Simulation summary

When eta-Sn4Au (Ccce) (+1% biaxial strain parallel to (001)) is calculated with WC, the calculated band gap is 0.00 eV.
We ran r2SCAN on Ag3Cu3Sn2 (Pm) (+3% uniaxial strain along [100]) and found that its calculated band gap is 0.00 eV.
When a two-dimensional structure of MoSe2 is calculated with r2SCAN+rVV10, the calculated band gap is 1.57 eV.
When AuCsSe (Cmcm) (+2.25% biaxial strain parallel to (001)) is calculated with PBE0@PBE, the calculated band gap is 3.23 eV.
When SnAl2CaO6 (R32) is calculated with PBE0@PBE, the calculated band gap is 3.41 eV.
We ran PW91 on V3B4 (Immm) and found that its calculated band gap is 0.00 eV.
We ran GW (G0W0 from PBEsol) on α-GaLiO2 and found that its calculated band gap is 6.66 eV. In the lab, GaLiO2 (orthorhombic, Pna21) shows a band gap of 5.6 eV.
When CaF2-type Al2Pt ((001) plane strained biaxially by +2%, remaining dimensions unchanged) is calculated with RPBE, the calculated band gap is 0.00 eV. Experimentally, unstrained Al2Pt (Fm-3m) has a band gap of 0 eV (a metal, no gap).
When SiSn (F-43m) is calculated with HSE06@PBE, the calculated band gap is 1.07 eV.
When Zr2LaNaO6 (P4/mmm) (under 6 GPa pressure) is calculated with r2SCAN, the calculated band gap is 3.76 eV.
When Mo3WSe8 (P-6m2) (under +4.5% shear between [0001] and [11-20]) is calculated with r2SCAN+D3(BJ), the calculated band gap is 0.97 eV.
We ran optB88-vdW on Au2Pt3Ag (C2) (+1.6% biaxial strain parallel to (001)) and found that its calculated band gap is 0.00 eV.
We ran LDA on SnCuO2 (P4mm) (+3% uniaxial strain parallel to [100]) and found that its calculated band gap is 0.00 eV.
We ran PBE on CuPt-ordered AlGaAs2 (+1.5% uniaxial strain parallel to [1-100]) and found that its calculated band gap is 0.56 eV.
We ran HSE06@PBE on HfO2 (Pca21) and found that its calculated band gap is 6.30 eV. In experiments on HfO2 (phase not stated), the band gap is 5.68 eV.
We ran GW (G0W0 from PBE) on 4H-SiC (P63mc) (started as P63mc (form 1)) and found that its calculated band gap is 3.13 eV. In experiments on SiC (P63mc), the band gap is 3.26 eV (4H, 300 K).
When Al3GaN4 (P3m1) (-1.5% biaxial strain parallel to (0001)) is calculated with HSE06@PBE, the calculated band gap is 4.77 eV. Measurements on Al3GaN4 (alloy, P63mc) find a band gap of 5.2 eV (film, doped, 295 K, photoluminescence).
We ran r2SCAN+rVV10 on RuMo (P4/mmm) and found that its calculated band gap is 0.00 eV. When Mo0.5Ru0.5 (alloy) is measured, the band gap is 0 eV (a metal, no gap).
When RbCs2I3 (I4/mmm) is calculated with HSE06@PBE, the calculated band gap is 4.70 eV.
When Pb2Ge2C (Cm) (cell parameters taken from Sn2Ge2C) is calculated with vdW-DF-C09, the calculated band gap is 0.00 eV.
We ran HSE06@PBE on Al4N3F3 (C2) (+2% biaxial strain in the (001) plane, other dimensions held) and found that its calculated band gap is 4.05 eV.
We ran PBEsol on HgCd5S3Se3 (Cm) (+1% biaxial strain parallel to (001)) and found that its calculated band gap is 0.44 eV.
When ZnCd3Se4 (P3m1) is calculated with PW91, the calculated band gap is 0.68 eV.
When HgSiBi2 (P3m1) (under 3 GPa pressure) is calculated with r2SCAN, the calculated band gap is 0.00 eV.